First-principles data

ordered Cd0.5Mg0.5S0.5Te0.5 in I-4m2, at 4 GPa by v2-sregTM -> calculated band gap 0.00 eV
TaAs (tantalum monoarsenide) in P63/mmc by DFT (PBEsol) -> calculated band gap 0.00 eV
Pt5Li in P4/mmm by hybrid DFT (HSE06) -> calculated band gap 0.00 eV
C10H11NTe in P-1 by r2SCAN+D3(BJ) -> calculated band gap 3.02 eV
Te in C2/c by rev-vdW-DF2 (remark: doubtful: the gap is so narrow that the bands may be crossed or inverted) -> calculated band gap 0.03 eV [measured: Te (P3221): band gap = 0.33 eV]
Cu2ZnSiS3Te in P1 by GW (G0W0 from PBEsol) -> calculated band gap 1.23 eV
Cu2HgSiO4 in Pmn21, -1.5% uniaxial strain along [010] by BEEF-vdW -> calculated band gap 0.00 eV
Mg2Ti2Ir2InAl in P-4m2, -1% biaxial strain in the (001) plane by hybrid DFT (HSE06) -> calculated band gap 1.18 eV
TaCoSe5 in Cmcm, on the lattice of TaCoTe5 by rVV10 -> calculated band gap 0.00 eV
CaOF in C2/m by DFT (LDA) -> calculated band gap 3.54 eV
ordered Cd0.25Hg0.75Se0.5Te0.5 in Cmm2, on the lattice of MgHg3Se2Te2 by hybrid DFT (HSE06) -> calculated band gap 0.20 eV
ordered Ag2HfSe2.5S0.5 in Pm by hybrid DFT (HSE06) -> calculated band gap 1.55 eV